First-principles data

Q: What does r²SCAN+D3(BJ) give for Zr5S4Se6 in P3m1?
A: The average electron effective mass is 0.58 m₀.

Task: estimate the MS1 result for ZrO2 in Pca21 (+3% biaxial strain in the (010) plane).
Answer: average electron effective mass 1.35 m₀

Task: estimate the vdW-DF2 result for ZnBr3 in C2 (remark: doubtful: it relaxed to a cell whose proportions differ from the given one's by over 8%).
Answer: average electron effective mass 1.77 m₀

Q: What does AM05 give for CaBi2TiO6 in R3 (under 8 GPa pressure)?
A: The average electron effective mass is 1.21 m₀.

Q: What does r²SCAN+rVV10 give for MgBe7S5Se3 in P3m1?
A: The average electron effective mass is 0.51 m₀.

Task: estimate the HSE12 result for NiIn2SnO6 in R3.
Answer: average electron effective mass 0.25 m₀

Task: estimate the r2SCAN meta-GGA result for SrCaF4 in P4/mmm.
Answer: average electron effective mass 0.57 m₀

Task: estimate the mBJ result for Ge2BiNbO6 in R3.
Answer: average electron effective mass 2.71 m₀

Q: What does r²SCAN+D3(BJ)-ATM give for C3H6N8 in P-1 (at 4 GPa)?
A: The average electron effective mass is 4.51 m₀.

Task: estimate the r²SCAN+D3(BJ) result for CuNCO in P2_1/m (biaxially strained by +1.5% in the (001) plane, cell otherwise fixed) (remark: doubtful).
Answer: average electron effective mass 1.59 m₀

In the lab, CdSe (F-43m) shows an electron mass of 0.119 m_e (film, doped, 10.5 nm, 4.2 K, cyclotron resonance).
Q: What does AM05 give for zinc-blende CdSe in F-43m (+2.4% biaxial strain in the (110) plane)?
A: The average electron effective mass is 0.05 m₀.

Task: estimate the HSE06 hybrid DFT result for Mg4CdHgSe6 in P1.
Answer: average electron effective mass 0.19 m₀

Task: estimate the r2SCAN meta-GGA result for La2YIn3Te6 in C2/m (remark: doubtful).
Answer: average electron effective mass 0.65 m₀

Task: estimate the r²SCAN+D4+SOC result for C18H12P4 in P-1.
Answer: average electron effective mass 1.17 m₀

Q: What does mTASK give for C2N2O in Cmce?
A: The average electron effective mass is 1.51 m₀.

Q: What does HLE17 give for Mg5ZnSe3Te3 in P3m1?
A: The average electron effective mass is 0.23 m₀.